DFT results

| formula | symmetry | case | method | remark | result | observed |
|---|---|---|---|---|---|---|
| cubic AuYNa₂Cl₆ | Fm3̄m | - | GW (G₀W₀@PBEsol) | - | theoretical band gap Eg 3.64 eV | - |
| InGa3Al2As6 | P3m1 | +1% biaxial strain in the (11-20) plane | GFN1-xTB (tight binding) | - | V/N 23.7 Å³/atom | - |
| BaFe2HfO6 | P4/mmm | - | revPBE | doubtful: it includes the strain energy of another functional's geometry | enthalpy of formation -1.72 eV atom⁻¹ | - |
| rhombohedral Ge₂Si₃C₃Sn₂ | R3m | - | DFT (LDA) | - | density of states N(E) averaged over approximately EF ± 0.2 eV 0.120 states/eV per atom | - |
| FeNbO4 | Cmcm | - | WC | - | largest on-site spin moment 3.882 μ_B | - |
| CoPd2Si6 | Immm | - | PET-OMat-S (machine-learned potential) | - | lowest optical phonon frequency at Γ (imaginary shown as negative) 84.70 cm-1 | - |
| trigonal MoWTaAs₃ | P3m1 | - | DFT-PBE | - | density of states N(E) averaged over approximately EF ± 0.2 eV 0.537 states/eV per atom | - |
| hexagonal tantalum disilicide (TaSi₂) | P6/mmm | - | DFT (LDA) | - | theoretical band gap Eg 0.00 eV | TaSi2 (P6422): band gap = 0 eV (a metal, no gap) |
| rhombohedral Al₂GaInO₆ | R3 | uniaxially strained by +3% along [112̄0] | HSE06@PBE | - | theoretical band gap Eg 4.57 eV | - |
| monoclinic ordered W₀.₂₅Mo₀.₇₅N | P2/m | - | DFT-r2SCAN | - | V/N 10.0 Å³/atom | - |
| tetragonal Ag₂FCl | P4/mmm | - | MS2 | - | harmonic mean of the directional hole effective masses 0.607 mₑ | - |
| ScIn3O6 | R3 | -1% uniaxial strain along [11-20] | DFT (LDA) | - | cell parameter a 5.421 Å; length of lattice vector c 14.41 Å; density 6.644 g/cc; average nearest-neighbour interatomic distance 2.081 Å; shortest bond length from O to its first coordination sphere 2.043 Å; longest O bond length in the first coordination shell 2.259 Å | - |
| NbTaCSi | R3m | - | SevenNet-l3i5 (machine-learned potential) | without LO-TO splitting | highest Γ-point phonon frequency 549 cm-1 | - |
| WNb2Mo3Co7 | R3m | +0.75% biaxial strain in the (11-20) plane | DFT-PBEsol | - | length of lattice vector c 25.55 Å; density 10.75 g/cc; average nearest-neighbour interatomic distance 2.474 Å; shortest bond length from Co to its first coordination sphere 2.341 Å; longest Co bond length in the first coordination shell 2.855 Å; lattice strain Δd/d0 of the (112̄0) planes -0.535 % | - |
| monoclinic TiVGeSi₃ | C2 | - | DFT-PBE | - | enthalpy of formation -0.42 eV atom⁻¹ | - |
| monoclinic Ni₃PdSi₄ | Pm | uniaxially strained by +1.2% along [001] | DFT-PBEsol | - | V/N 12.6 Å³/atom | - |
| trigonal AlBi₂N₃ | P3̄m1 | under 3 GPa | DFT-PBEsol | - | theoretical band gap Eg 0.00 eV | - |
| trigonal ordered CdS₀.₅Se₀.₅ | P3m1 | under 0.5 GPa | HSE06@PBE | - | theoretical band gap Eg 1.63 eV | - |
| orthorhombic BVO₄ | Cmmm | - | DFT-PBEsol | - | density 4.260 g/cc; average nearest-neighbour interatomic distance 1.725 Å; cell parameter a 5.933 Å; length of lattice vector c 2.535 Å; average of the 6 shortest interatomic distances from the B site 1.749 Å | - |
| cubic Tl₄Ni | Im3̄m | under 2 GPa | DFT-PBEsol | - | bulk modulus K 62 GPa | - |
| CSi9 | I-4 | - | SevenNet-0 (machine-learned potential) | - | elastic stiffness c44 46.72 GPa; isotropic Poisson ratio (VRH) 0.313; empirically estimated Vickers hardness 5.934 GPa; longitudinal wave speed cL in a polycrystal 7.700 km s⁻¹; polycrystalline transverse sound velocity 4.017 km s⁻¹; θD from elastic constants 510.1 K | - |
| Ba2SrZr3O9 | Cmmm | at 5 GPa | vdW-DF-cx | - | V/N 14.2 Å³/atom | - |
| cubic Ga₁₂MnLu₄ | Im3̄m | - | DFT-PBE | - | V/N 18.3 Å³/atom | - |
| cinnabar (mercuric sulfide) | - | - | rVV10 | - | V/N 25.1 Å³/atom | volume = 23.55 Å³/atom (diffraction) |
| Co2NiBi6O18 | P321 | - | PBE+U | - | total magnetic moment per atom 0.20 Bohr magnetons per atom | - |
| monoclinic ordered Ge₀.₂₅Si₀.₇₅ | P2/m | - | DFT (LDA) | - | V/N 20.2 Å³/atom | - |
| cubic Mn₂MgSe₄ | Fd3̄m | spin polarization neglected | DFT-PBE | doubtful | density of states N(E) averaged over approximately EF ± 0.4 eV 1.597 states/eV per atom | - |
| trigonal Ga₃InTeSe₃ | P3m1 | (0001) plane strained biaxially by +1.5% | PBE+D3(BJ) | - | lowest optical phonon frequency at Γ (imaginary shown as negative) 18.70 cm-1 | - |
| tetragonal PbSnCs₄Cl₁₂ | P4/mmm | - | DFT-PBE | - | V/N 34.8 Å³/atom | - |
| GaAlO3 | Cm | - | PBE0@PBE | - | theoretical smallest direct gap 5.864 eV | GaAlO3 (alloy, R-3c): band gap = 6.45 eV (film, XPS energy-loss onset) |
| zincite (zinc(II) oxide) | - | - | BLYP | - | V/N 12.7 Å³/atom | volume = 11.90 Å³/atom (298 K, diffraction) |
| hexagonal SnTi₂ | P6₃/mmc | (0001) plane strained biaxially by +0.5% | TPSS | doubtful | density of states N(E) averaged over approximately EF ± 0.2 eV 0.576 states/eV per atom | - |